According to DFT (PBE), CuNiSn2 in P-6m2 (remark: without LO-TO splitting) has a highest zone-center phonon frequency of 217 cm⁻¹.
According to rigid-ion Morse (force field), Ba2O6SnZr in P4/mmm (at 8 GPa, starting from the Amm2 structure) has an enthalpy relative to the P4/mmm structure of 0.000 meV/atom.
At the DFT (PBEsol) level, infinite-layer CaCuO2 shows a bulk modulus of 134 GPa. When CaCuO2 (P4/mmm) is measured, the bulk modulus is 96 GPa.
According to r2SCAN+rVV10, CdGeSe2 in P-6m2 has a formation energy of -0.17 eV per atom.
According to MACE-MPA-0 (machine-learned potential), Ge3Ti3V2 in P63/mcm has a formation energy of -0.61 eV per atom.
According to r2SCAN0, ScAl3N4 in Pm-3m (+3% uniaxial strain along [110]) has a calculated smallest direct gap of 4.257 eV.
At the DFT (PBE) level, ferroelectric LiO3Ta (remark: doubtful) shows a mean electron effective mass of 1.01 electron masses.
At the r2SCAN meta-GGA level, SnCSi6 in R3m (+1% biaxial strain in the (0001) plane) (remark: doubtful) shows a density of states within about 0.2 eV of the Fermi level of 0.056 states/eV per atom.
According to DFT (PBE), C7Lu5V2 in Cmmm has a volume of 13.5 Å³ per atom.
According to SevenNet-l3i5 (machine-learned potential), LiNbO3 in R3m has a volume of 13.0 Å³ per atom. When LiNbO3 (R3c) is measured, the volume is 10.62 Å³/atom (300 K, diffraction).
According to PBEsol+D3, a sheet of As2S3 (-1% in-plane uniaxial strain perpendicular to the shortest lattice vector) has an ionization potential of 5.51 eV.
According to DFT (PBEsol), CGeSi2 in R3m (-0.8% equibiaxial strain in (0001)) has a density of states within about 0.2 eV of the Fermi level of 0.221 states/eV per atom.
At the DFT (PBE) level, PdAu2In3 in R3m (+1.5% biaxial strain in the (0001) plane, other dimensions held) shows a density of states within about 0.2 eV of the Fermi level of 0.424 states/eV per atom and a mean in-plane stress, positive in tension of 2.178 GPa.
At the DFT (PBE) level, N4Sn3 in I-43d (remark: without LO-TO splitting) shows a highest zone-center phonon frequency of 680 cm⁻¹.
At the r2SCAN meta-GGA level, MgO2Zn in P3m1 (+2.4% equibiaxial strain in (0001)) shows a calculated smallest direct gap of 2.044 eV. In the lab, MgO2Zn (alloy, P63mc) shows a band gap of 4.5 eV (film).
According to DFT (PBE), GaAlO3 in R3c (-2% uniaxial strain along [0001]) has a volume of 9.3 Å³ per atom.
According to DFT (PBE), Cd2MgO4Zn in P3m1 (-1.5% (11-20) biaxial strain, out-of-plane dimension fixed) has a hole mass (harmonic mean over directions) of 0.345 m_e, an energy relative to the unstrained cell of 5.308 meV/atom and a mean in-plane stress, positive in tension of -3.741 GPa.
At the RPBE level, AuPt in P-6m2 shows a calculated band gap of 0.00 eV. When Au0.5Pt0.5 (alloy) is measured, the band gap is 0 eV (metallic, no gap).
At the PBE+U level, Ba2Mn3O7Sr in Pmmm shows a formation energy of -2.52 eV per atom.
According to DFT (PBEsol), Cd2Co in Fddd has a density of 9.251 g/cm³, a mean distance to the nearest neighbour of 2.621 Å, a lattice constant a of 5.160 Å, a lattice constant b of 8.822 Å, a lattice constant c of 17.90 Å and a mean distance from the Cd site to its 4 nearest neighbours of 2.671 Å.
At the DFT (PBE) level, cubic TiS2 in Fd-3m (+1.5% biaxial strain in the (001) plane) shows a density of 3.094 g/cm³, a mean distance to the nearest neighbour of 2.427 Å, a shortest distance from Ti to its first shell of neighbours of 2.427 Å, a longest distance from Ti to its first shell of neighbours of 2.444 Å and a strain normal to the (001) plane of -1.330 %. In the lab, unstrained TiS2 (CdI2 type, P-3m1) shows a density of 3.242 g/cm³ (single crystal, measured density).
At the WC level, C3NbTaV in P-3m1 (P-3m1-ordered, unlike-pair fraction 0%) (remark: doubtful: it includes the strain energy of another functional's geometry) shows an energy relative to the P3m1 order of 7.885 meV/atom.
At the DFT (PBE) level, KYGa2Sb2 in Pmm2 (at 4.5 GPa) shows a volume of 25.8 Å³ per atom.
At the CHGNet 0.3.0 (machine-learned potential) level, CoNiO2 in P2/m (-1% biaxial strain in the (010) plane) shows a volume of 9.5 Å³ per atom.
At the DFT (PBEsol) level, HfO2 in P42/nmc (uniaxial [001] strain of -1.5%) (remark: doubtful) shows a static dielectric constant of 50.6. When unstrained HfO2 (phase not stated) is measured, the static permittivity is 25 (298 K).
According to DFT-LDA, 24R-CSi (shear strain of +3.6% between the [0001] and [1-100] directions) has a mean distance to the nearest neighbour of 1.870 Å, a shortest distance from Si to its first shell of neighbours of 1.867 Å and a longest distance from Si to its first shell of neighbours of 1.893 Å.
According to rSCAN, C7Mo2Si5 in R3m (pressure: 4 GPa) has a density of states within about 0.4 eV of the Fermi level of 0.252 states/eV per atom.
According to DFT (PBEsol), rock salt HRb (+0.75% equibiaxial strain in (001)) (remark: without LO-TO splitting) has a highest zone-center phonon frequency of 450 cm⁻¹.
According to PBE+U, BaGa2O7V2 in P1 has a lattice constant a of 5.541 Å, a lattice constant b of 5.616 Å and a lattice constant c of 8.083 Å.
At the DFT (PBE) level, O3SnZn in Pnma (constrained to the CdSnO3 lattice) shows a hole mass (harmonic mean over directions) of 2.272 m_e.
At the AM05 level, half-Heusler CuMgSb in F-43m shows a volume of 19.9 Å³ per atom. In experiments on CuMgSb (F-43m), the volume is 19.55 Å³/atom (diffraction).
According to MACE-MPA-0 (machine-learned potential), CuMg2O3 in Immm has a volume of 10.3 Å³ per atom.